Task: estimate the Boltzmann equation in r2SCAN+rVV10 result for GaS [R-3m].
Answer: share of the lattice thermal conductivity that is tunnelling between modes at 300 K by the Boltzmann equation in r2SCAN 0.23 %, ratio of the best direction's lattice thermal conductivity to the worst's at 300 K by the Boltzmann equation in r2SCAN 12.25, lattice thermal conductivity in its worst direction at 300 K by the Boltzmann equation in r2SCAN 2.70 W/(m K), mean width of the phonons, as a share of their frequency, at 300 K by the Boltzmann equation in r2SCAN 0.53 % and mean lattice thermal conductivity in r2SCAN with dispersion forces at 300 K 22.9 W/(m K)
In experiments on GaS (P63/mmc), the thermal conductivity is 10 W/(m K) (single crystal, in the basal plane, 295 K, steady-state heat flow).